Computed values

Experiment gives Si (Fd-3m) a volume of 20.02 Å³/atom (298 K, diffraction). beta-tin Si (space group #141) was studied in SevenNet-l3i5 (machine-learned potential), where its volume per atom equals 15.3 Å^3/atom.
Within PBE+D3(BJ), MoSSe (space group #187) is found to have a volume per atom of 18.4 Å^3/atom.
As measured, CoFe (Pm-3m) at ambient pressure has a volume of 11.66 Å³/atom (diffraction). Within PBEsol, CoFe (space group Cmmm) (at 8 GPa) is found to have a volume per atom of 10.5 Å^3/atom.
Within GFN1-xTB (tight binding), W2Mo2S7Se (space group #156) is found to have a volume per atom of 17.5 Å^3/atom.
Within PBE, Na3HF2 (space group #12) (+0.8% uniaxial strain parallel to [100]) is found to have a volume per atom of 13.3 Å^3/atom.
HAuO2 (space group #31) was studied in MACE-MPA-0 (machine-learned potential) (remark: doubtful: it relaxed to a cell whose proportions differ from the given one's by over 8%), where its volume per atom equals 14.7 Å^3/atom.
HoFe4Al8 (space group I4/mmm) was studied in PBE, where its volume per atom equals 14.6 Å^3/atom.
Within PBE, Mg2TiB6 (space group C2/m) is found to have a volume per atom of 9.2 Å^3/atom.
In the lab, CuO (C2/c) shows a volume of 10.13 Å³/atom (diffraction). CuO (space group #131) was studied in r2SCAN, where its volume per atom equals 10.8 Å^3/atom.
TaNbP4 (space group Cm) (+3.6% uniaxial strain along [100]) was studied in PET-MAD-S 1.6 (machine-learned potential), where its volume per atom equals 16.3 Å^3/atom.
Within PBE, RuV3O8 (space group #65) (remark: doubtful) is found to have a volume per atom of 10.1 Å^3/atom.
Ni3Sn2Sb2 (space group #8) (+2% (001) biaxial strain) was studied in LDA, where its volume per atom equals 17.7 Å^3/atom.
GeSi2 (space group #164) was studied in Tersoff (force field), where its volume per atom equals 20.8 Å^3/atom.
WS3 (space group #221) was studied in PBE, where its volume per atom equals 25.5 Å^3/atom.
Pb2ZnO3 (space group #71) was studied in PBE, where its volume per atom equals 16.1 Å^3/atom.
TaNbW2O8 (space group #6) was studied in r2SCAN, where its volume per atom equals 11.4 Å^3/atom.
When Pb (Fm-3m) is measured, the volume is 30.33 Å³/atom (diffraction). Within PET-OMat-S (machine-learned potential), fcc Pb is found to have a volume per atom of 32.5 Å^3/atom.
IrCuAl (space group P3m1) was studied in PBE, where its volume per atom equals 13.9 Å^3/atom.
Within PBEsol, ZrTaGe2 (space group Pmm2) (at 5 GPa) is found to have a volume per atom of 17.1 Å^3/atom.
In experiments on NiBr2 (R-3m), the volume is 24.21 Å³/atom (diffraction). Within vdW-DF-C09, NiBr2 (space group #166) is found to have a volume per atom of 21.8 Å^3/atom.
Experimentally, HfN (Fm-3m) has a volume of 11.53 Å³/atom (diffraction). δ-HfN was studied in PBE, where its volume per atom equals 11.7 Å^3/atom.
NbTa2Al6 (space group C222) was studied in MACE-MPA-0 (machine-learned potential), where its volume per atom equals 16.7 Å^3/atom.
Within SCAN, Hf3TiO8 (space group #10) (+0.5% (100) biaxial strain) is found to have a volume per atom of 11.8 Å^3/atom.
Within PET-OMat-S (machine-learned potential), SnBi2Se2S (space group #44) (+0.5% uniaxial strain parallel to [010]) is found to have a volume per atom of 27.2 Å^3/atom.
Within r2SCAN, Pb3Zr2O7 (space group #139) is found to have a volume per atom of 15.1 Å^3/atom.
Within r2SCAN, MgSe2 (space group #194) is found to have a volume per atom of 24.7 Å^3/atom.
Sr2Lu2MnO6 (space group #64) was studied in PBE+U, where its volume per atom equals 15.7 Å^3/atom.
Ti2NbN3 (space group #164) was studied in PET-OMat-S (machine-learned potential), where its volume per atom equals 10.1 Å^3/atom.
Within PET-OMAD-S (machine-learned potential), Cs4PbCl6 (space group #167) is found to have a volume per atom of 36.8 Å^3/atom.
H2CdGeO4 (space group Pm) was studied in SevenNet-l3i5 (machine-learned potential), where its volume per atom equals 9.4 Å^3/atom.
Within MACE-MPA-0 (machine-learned potential), NaCrO2 (space group #12) (-3% (001) biaxial strain) (remark: doubtful) is found to have a volume per atom of 10.4 Å^3/atom.
As3Se2S (space group #164) was studied in LDA, where its volume per atom equals 20.5 Å^3/atom.